DFT results

Crystal; Symmetry; System; Functional; Remark; Result; measured
TiMo₂NbC₄; C2/m; (010) slab, 4.6 Å film; r2SCAN meta-GGA; -; surface energy 3.11 J/m^2; -
ZrSSe; Pmn2₁; two-dimensional (2D) nanosheet, 1 layer; rVV10; -; theoretical band gap Eg 0.75 eV; bulk ZrSSe (alloy, P-3m1): band gap = 1.32 eV (optical absorption)
tetragonal rutile SnO₂; -; (101) slab, 8.0 Å film; HSE12; -; theoretical band gap Eg 2.71 eV; bulk SnO2 (P42/mnm): band gap = 3.6 eV (300 K, optical)
La₃CuGeS₇; P6₃; Bi substitutional on S (Bi_S) (site 2 of 3), 1 in 14; SevenNet-0 (machine-learned potential); -; ΔE_sub 3.36 eV; -
La₈As₅P; I-4; -; r2SCAN+SOC; -; density of electronic states g(E) within roughly 0.4 eV on either side of the Fermi level 0.840 states/eV per atom; -
TlNO₂; P3₁21; (10-10) slab, 11.1 Å film; r2SCAN+rVV10; doubtful: it includes the strain energy of another functional's geometry; surface energy 0.24 J/m^2; -
Pd₂NiSe₄; Imma; neutral antisite Ni on the Se sublattice (Ni_Se) (next to 2 Ni and 2 Pd), 28-atom cell; r2SCAN meta-GGA; -; "average outward displacement of the defect's nearest neighbors 0.003 Å; max. displacement of host atoms 0.081 Å"; -
Ba₃InSe₄Cl; I4/mcm; neutral vacant Ba site (Va_Ba) (9-fold site), 36-atom cell; DFT (PBEsol); doubtful: the moment doesn't fit the electron count, so bands are partly filled on this k-mesh; "total spin moment ms of the cell 1.145 μB; largest single-site spin moment (m_max) 0.090 μB"; -
Sr2ZnNAs; P21/m; (010) surface, 6.0 Å film; r2SCAN meta-GGA; -; electron affinity χ 2.65 eV; -
TiNiAl2; P4/mmm; (110) surface, 4.0 Å film; MS1; -; "density of electronic states g(E) within roughly 0.2 eV on either side of the Fermi level 0.419 states/eV per atom; spin polarisation in the vicinity of the Fermi level -8.03 %; largest single-site spin moment (m_max) 0.780 μB"; -
BaSrCdAs₂; Cmc2₁; -; GW (G0W0@r2SCAN); -; theoretical band gap Eg 1.24 eV; -
Cu₂RhSe₄; P2/m; Cl substitutional on Se (Cl_Se) (next to 2 Cu and 2 Rh), 1 in 16; r2SCAN meta-GGA; -; ΔE_sub -0.62 eV; -
Nb₃VAu₂; Amm2; -; DFT-LDA; -; density of electronic states g(E) within roughly 0.4 eV on either side of the Fermi level 0.750 states/eV per atom; -
TiVW₄N₆; Pm; -; r2SCAN+SOC; -; density of electronic states g(E) within roughly 0.4 eV on either side of the Fermi level 0.422 states/eV per atom; -
Ca₁₀N₄Se₃S; P1; -; DFT (PBEsol); doubtful; "relative permittivity εr (electronic contribution, averaged over directions) 6.060; long-wavelength refractive index n∞ averaged over polarisation directions 2.462"; -
Ti₂TaNi₂Al₅; P4/mbm; (100) slab, 4.3 Å film; HSE06 hybrid DFT; -; theoretical band gap Eg 0.00 eV; -
BeAg2GeSe4; I-4; Br substituting for Se, 1 in 16; r2SCAN meta-GGA; -; "total spin moment ms of the cell 1 μB; largest single-site spin moment (m_max) 0.219 μB"; -
Nb6PtAl; Pm-3; neutral Nb vacancy, 32-atom cell; r2SCAN meta-GGA; -; "average outward displacement of the defect's nearest neighbors -0.020 Å; max. displacement of host atoms 0.177 Å"; -
In₃GaAs₄; R3m; neutral F in an interstitial position (Fᵢ), 48-atom cell, from the pure elements; SevenNet-l3i5 (machine-learned potential); -; formation energy E_f -2.55 eV; -
Rb3TaSe2Po2; Fmm2; (110) surface, 17.0 Å film; DFT-LDA; -; electron affinity χ 3.39 eV; -
CrGaSe₃; Cmc2₁; -; rev-vdW-DF2; -; net spin moment 0.60 Bohr magnetons per atom; -
Hf₂FePtSb₂; I-42d; -; r2SCAN meta-GGA; -; Debye temperature from elastic constants 309.8 K; -
Nb₂RhAl₃; P6₃/mmc; neutral vacant Al site (Va_Al), 36-atom cell; r2SCAN meta-GGA; -; density of electronic states g(E) within roughly 0.4 eV on either side of the Fermi level 0.631 states/eV per atom; -
Ca₃LaNi₈; R3m; -; r2SCAN meta-GGA; -; mean atomic volume 15.3 Å^3/atom; -
YTl₂GaI₆; R3; neutral H in an interstitial position (Hᵢ), 30-atom cell; vdW-DF-cx; -; "total spin moment ms of the cell 1 μB; largest single-site spin moment (m_max) 0.391 μB"; -
NaCd₄P₃; R-3m; (11-20) slab, 6.5 Å film; HSE06 hybrid DFT; -; surface energy 0.61 J/m^2; -
In₃Se₂S; C2/m; Ge substitutional on In (Ge_In) (site 3 of 3), 1 in 18; r2SCAN+rVV10; -; "theoretical widest DOS gap near the Fermi level EF 0.714 eV; theoretical energy gap between occupied and unoccupied states 0.000 eV"; -
Co3PdNi3; I4mm; (100) surface, 6.3 Å film; WC; -; "density of electronic states g(E) within roughly 0.2 eV on either side of the Fermi level 1.294 states/eV per atom; spin polarisation in the vicinity of the Fermi level -75.83 %; largest single-site spin moment (m_max) 1.958 μB"; -
PdN₂O₆; P2₁/c; two-dimensional (2D) nanosheet, 1 layer; v2-sregTM; -; hole conductivity effective mass (directional harmonic mean) 3.157 m_e; -
MgZnS₂; Pnma; (001) slab, 13.7 Å film; mBEEF; -; ionization potential 6.16 eV; -
Zr5Ru; P4/mmm; (110) surface, 4.6 Å film; r2SCAN meta-GGA; -; E_vac − EF 3.86 eV; -
Ag₂TeI₆; -; two-dimensional (2D) nanosheet; r2SCAN meta-GGA; -; ionization potential 6.10 eV; -